First-principles data

We ran r2SCAN on AgLi4Cl5 (C2/m) and found that its theoretical bandgap is 4.24 eV.
When Ca2O (R-3m) is calculated with r2SCAN, the theoretical bandgap is 0.00 eV.
When SrBaSbCl (Pnma) is calculated with HSE06, the theoretical bandgap is 1.78 eV.
When HfPt (Pnma) is calculated with r2SCAN, the theoretical bandgap is 0.00 eV.
When BaTe (Pm-3m) is calculated with HSEsol, the theoretical bandgap is 1.31 eV.
We ran r2SCAN+D4 on La3SbO3F3 (R-3m) and found that its theoretical bandgap is 1.64 eV.
When Li4O5S (C2) is calculated with r2SCANh, the theoretical bandgap is 5.90 eV.
We ran HSE06 on PtNa2Se2 (Cmc21) and found that its theoretical bandgap is 1.82 eV.
We ran r2SCAN+rVV10 on tantalum ditelluride (TaTe2) (P21/m) and found that its theoretical bandgap is 0.00 eV. In experiments on TaTe2 (C2/m), the band gap is 0 eV (metallic, no gap).
When aluminum oxybromide (AlOBr) (Pmmn) is calculated with HSE06, the theoretical bandgap is 5.42 eV.
When MgGaSiN3 (Cc) is calculated with HSE06, the theoretical bandgap is 4.92 eV.
When KMnCrF6 (F-43m) is calculated with r2SCAN, the theoretical bandgap is 2.36 eV.
We ran HSE06 on nitric oxide (NO) (Cmcm) and found that its theoretical bandgap is 0.00 eV.
We ran PBEsol on AgTlTe (F-43m) and found that its theoretical bandgap is 0.34 eV.
When Nb2Hf2Mg3S8 (Cm) is calculated with HSE06, the theoretical bandgap is 0.70 eV.
We ran r2SCAN+rVV10 on KAs2Te (Pnma) and found that its theoretical bandgap is 0.91 eV.